[SCAN] V2C in Pbcn: a-axis lattice constant = 4.495 Å, cell length b = 5.728 Å, lattice constant c = 4.991 Å [observed: a = 4.567, b = 5.744, c = 5.026 Å (diffraction, on the paper's own axes)]
[DFT-PBEsol] filled skutterudite CeFe₄P₁₂ in Im-3: a-axis lattice constant = 7.703 Å [observed: a = 7.792 Å (filled skutterudite, X-ray diffraction)]
[revPBE] kyawthuite (BiSbO₄): a-axis lattice constant = 12.265 Å, cell length b = 4.999 Å, lattice constant c = 5.732 Å, angle between the a and c axes = 102.09 degrees [observed: b = 4.878 Å (single crystal, single-crystal XRD, on the paper's own axes)]
[LC-ωPBE] B1 SrTe, r2SCAN+rVV10 optimized structure: calculated band-gap energy = 6.8 eV [observed: smallest direct gap = 3.6 eV (optical spectroscopy)]
[DFT-r2SCAN] BaSm₂Ti₄O₁₂ in Pm: V/N = 12 Å^3/atom
[DFT-PBEsol] KV₄O₁₀ in Cmcm: V/N = 13 Å^3/atom [observed: volume = 13.26 Å³/atom (diffraction)]
[RPBE] Cu₂MnIn in Fm-3m: a-axis lattice constant = 6.288 Å [observed: a = 6.18 Å (L2_1)]
[DFT-PBE] OsSe₂ in Pa-3: formation energy = -0.2 eV per atom [observed: formation enthalpy = -28.7 kcal/mol (298 K)]
[rev-vdW-DF2] Mg₂Si in Fm-3m: bulk elastic modulus = 55 GPa [observed: bulk modulus = 57 GPa]
[PET-MAD, harmonic, on a structure that the potential relaxed and DFT didn't] Bi₂Mo₂O₉ in P2₁/c (remark: without LO-TO splitting): highest-frequency Γ mode without LO–TO splitting = 893 1/cm
[DFT-PBEsol] Nd₂Te₃ in Pnma: a-axis lattice constant = 12.208 Å, lattice constant c = 11.741 Å [observed: a = 12.186, b = 4.387, c = 11.869 Å (153 K, diffraction, on the paper's own axes)]
[DFT-r2SCAN] dimorphite (As4S3) in Pnma: modulus of elasticity in shear (isotropic) = 3.20 GPa, Young's modulus of a randomly oriented polycrystal = 8.14 GPa, polycrystalline Poisson's ratio ν = 0.270, C11 = 10.7 GPa, C12 = 4.2 GPa, C13 = 4.0 GPa
[r²SCANh] orthorhombic Ag₂SO₄ in Fddd: a-axis lattice constant = 5.638 Å, cell length b = 10.806 Å, lattice constant c = 12.545 Å [observed: a = 5.796, b = 10.224, c = 12.667 Å (diffraction, on the paper's own axes)]
[B3LYP] CsTa₃O₆(SeO₃)₂ in P-3m1: formation energy = -2.3 eV per atom
[G0W0@PBE] zinc-blende InP in F-43m, on the r2SCAN+rVV10 structure: calculated band-gap energy = 1.2 eV [observed: band gap = 1.35 eV (300 K)]
[PBEsol, Reuss's bound at 300 K, on the crystal relaxed again in that] antifluorite Li₂O: bulk elastic modulus = 74 GPa [observed: bulk modulus = 89 GPa (room temperature or extrapolated to static limit)]
[r²SCAN+D3] CeSn₃ in Pm-3m: Ce spin moment = 0.96 μB
[rev-vdW-DF2] HoIr in Pm-3m (remark: 4f moments left out): Ir spin moment = 0.00 μB
[r²SCANh] monoclinic ZnWO₄: high-frequency dielectric constant ε∞ = 4.60
[HLE17] Cs2HgSe2 in Pbam, on the r2SCAN+rVV10 structure: calculated Eg (direct) = 2.51 eV [observed: band gap = 2.9 eV (powder, diffuse reflectance)]
[r²SCAN0] Na₂ZnGe₂S₆ in Cc: V/N = 23 Å^3/atom [observed: volume = 22.68 Å³/atom (293 K, diffraction)]
[vdW-DF-cx] EuO in Fm-3m: sound velocity, longitudinal = 4.75 km s⁻¹, transverse sound velocity vt = 2.79 km s⁻¹, θD = 366 K [observed: Debye temperature = 353 K]
[optB86b-vdW] Ni₂Mo₃O₈ in P6₃mc: formation energy = -1.7 eV per atom
[RPBE] layered perovskite Sr₂RuO₄ in I4/mmm: formation energy = -1.9 eV per atom
[rev-vdW-DF2] RhAs₃ in Im-3: modulus of elasticity in shear (isotropic) = 74.8 GPa, Young's modulus of a randomly oriented polycrystal = 186 GPa, polycrystalline Poisson's ratio ν = 0.242, C11 = 228 GPa, C12 = 65.4 GPa, C13 = 65.4 GPa
[r²SCAN0] fluorite-type BaF₂ (remark: of the electrons alone, at long wavelengths): index of refraction = 1.47, refractive index anisotropy (Δn) = 0.000 [observed: refractive index = 1.46 (infrared window material)]
[DFT-PBEsol] orthorhombic I: calculated Eg (direct) = 1.06 eV [observed: band gap = 1.35 eV (electrical and photoconductivity measurements)]
[optB86b-vdW] CsH2PO4 in P21/m: bulk elastic modulus = 26 GPa
[LAK] NbSe3 in P21/m: formation energy = -0.7 eV per atom
[vdW-DF3-opt2] chalcopyrite CuAlS2 in I-42d: calculated Eg (direct) = 1.74 eV [observed: band gap = 3.5 eV (chalcopyrite, direct)]
[r²SCANh] Ag₂WO₄ in Pnn2 (remark: the highest polar mode's): TO(Γ) frequency = 912 1/cm
[r²SCAN-L] CsCl-type TlI in Pm-3m: TO(Γ) frequency = 26.2 1/cm [observed: zone-centre TO phonon = 52 cm⁻¹ (CsCl type)]